First-principles data

In the lab, CdCr2O4 (Fd-3m) shows a = 8.597 Å. cubic spinel cadmium dichromium tetraoxide was studied in r2SCAN+U, where its cell length a equals 8.624 Å.
In the lab, CaPtO3 (Cmcm) shows a = 3.126, b = 9.92, c = 7.351 Å (on the paper's own axes). Within revPBE+D3, post-perovskite CaPtO3 is found to have a cell length a of 3.155 Å, a lattice constant b of 9.861 Å and a c-axis lattice parameter of 7.371 Å.
alpha-anhydrous sodium tetraborate was studied in r2SCAN+rVV10, where its cell length a equals 6.471 Å, its lattice constant b equals 8.527 Å, its c-axis lattice parameter equals 10.383 Å, its unit-cell parameter α equals 93.39 deg, its crystallographic angle β equals 94.94 deg and its angle between the a and b axes equals 90.46 deg.
In the lab, K2SO4 (Pnma) shows a = 7.478, b = 5.77, c = 10.071 Å (296 K, diffraction, on the paper's own axes). arcanite (dipotassium sulfate) was studied in revTPSS, where its cell length a equals 7.556 Å, its lattice constant b equals 5.818 Å and its c-axis lattice parameter equals 10.190 Å.
sodium trihydrogen selenite (space group P2_1/c) was studied in HSE06+D3, where its cell length a equals 5.747 Å, its lattice constant b equals 4.761 Å, its c-axis lattice parameter equals 11.532 Å and its crystallographic angle β equals 118.55 deg.
As measured, HgCr2S4 (Fd-3m) has a = 10.235 Å (spinel). Within vdW-DF-cx, mercury thiochromite (space group Fd-3m) is found to have a cell length a of 10.211 Å.
When AgNbO3 (Pbcm) is measured, a = 5.547, b = 5.604, c = 15.642 Å (polycrystal, 295 K, on the paper's own axes). orthorhombic silver metaniobate (space group Pbcm) was studied in revPBE+D3, where its cell length a equals 5.585 Å, its lattice constant b equals 5.651 Å and its c-axis lattice parameter equals 15.583 Å.
Experimentally, CsF (Fm-3m) has a = 6.01 Å (cF8). Within r2SCAN-L, rock-salt caesium fluoride (space group Fm-3m) is found to have a cell length a of 5.999 Å.
When K2S (Fm-3m) is measured, a = 7.39 Å (fluorite, X-ray diffraction). dipotassium monosulfide (space group Fm-3m) was studied in HSE06+D3, where its cell length a equals 7.239 Å.
In experiments on Ba5In4Te4S7 (Imm2), a = 4.376, b = 39.11, c = 7.345 Å (293 K, diffraction, on the paper's own axes). Ba5In4Te4S7 (space group Imm2) was studied in vdW-DF-cx, where its cell length a equals 4.372 Å, its lattice constant b equals 38.775 Å and its c-axis lattice parameter equals 7.294 Å.
Experimentally, ZrSi2 (Cmcm) has a = 3.72, b = 14.76, c = 3.67 Å (diffraction, on the paper's own axes). Within rVV10, C49 zirconium disilicide is found to have a cell length a of 3.718 Å, a lattice constant b of 14.964 Å and a c-axis lattice parameter of 3.691 Å.
When Sc2Al (P63/mmc) is measured, a = 4.888, c = 6.166 Å (Ni2In type, powder, X-ray diffraction). Sc2Al (space group P63/mmc) was studied in revPBE, where its cell length a equals 4.932 Å and its c-axis lattice parameter equals 6.212 Å.
Measurements on NiS (R3m) find a = 9.61, c = 3.148 Å (millerite). Within PBE0, millerite (nickel sulphide) is found to have a cell length a of 9.879 Å and a c-axis lattice parameter of 3.154 Å.
As measured, LiFePO4 (Pnma) has a = 10.336, b = 6.006, c = 4.693 Å (293 K, diffraction, on the paper's own axes). LiFePO4 (space group Pnma) was studied in r2SCANh, where its cell length a equals 10.269 Å, its lattice constant b equals 5.982 Å and its c-axis lattice parameter equals 4.667 Å.
Experiment gives Ba2Cu3O4Cl2 (I4/mmm) a = 5.517, c = 13.808 Å (diffraction). Within LAK, Ba2Cu3O4Cl2 (space group I4/mmm) is found to have a cell length a of 5.560 Å and a c-axis lattice parameter of 14.192 Å.
Measurements on LiVO2 (R-3m) find a = 2.83, c = 14.87 Å (298 K). Within PBE, O3-LiVO2 is found to have a cell length a of 2.865 Å and a c-axis lattice parameter of 14.888 Å.
When BaO2 (I4/mmm) is measured, a = 5.384 Å (CaC2 type, larger face-centred tetragonal cell). tetragonal BaO2 (space group I4/mmm) was studied in r2SCANh, where its cell length a equals 3.803 Å and its c-axis lattice parameter equals 6.842 Å.
chalcopyrite AgFeSe2 (space group I-42d) was studied in r2SCAN, where its cell length a equals 5.924 Å and its c-axis lattice parameter equals 10.952 Å.
Experimentally, Ta (Im-3m) has a = 3.303 Å (293 K, X-ray diffraction). Ta (space group Im-3m) was studied in revPBE, where its cell length a equals 3.333 Å.
In experiments on CuSe (P63/mmc), a = 3.939, c = 17.25 Å (α, klockmannite, sub-cell, X-ray diffraction). Within B3LYP, hexagonal cupric selenide is found to have a cell length a of 4.089 Å and a c-axis lattice parameter of 17.818 Å.
In the lab, NdPO4 (P21/c) shows b = 6.956 Å (powder X-ray diffraction, on the paper's own axes). Within RPBE, monazite-(Nd) (neodymium(III) phosphate) is found to have a cell length a of 6.501 Å, a lattice constant b of 7.133 Å, a c-axis lattice parameter of 8.299 Å and a crystallographic angle β of 125.26 deg.
Within optB86b-vdW, Cs2SnP2Se6 (space group P2_1/c) is found to have a cell length a of 10.149 Å, a lattice constant b of 13.049 Å, a c-axis lattice parameter of 10.843 Å and a crystallographic angle β of 94.14 deg.
In the lab, Ag2WO4 (Fd-3m) shows a = 9.35 Å (powder). Within revTPSS, gamma-Ag2WO4 (space group Fd-3m) is found to have a cell length a of 9.336 Å.
In experiments on K2ReH9 (P-62m), a = 9.607, c = 5.508 Å (diffraction). Within r2SCAN0, K2ReH9 (space group P-62m) is found to have a cell length a of 9.492 Å and a c-axis lattice parameter of 5.512 Å.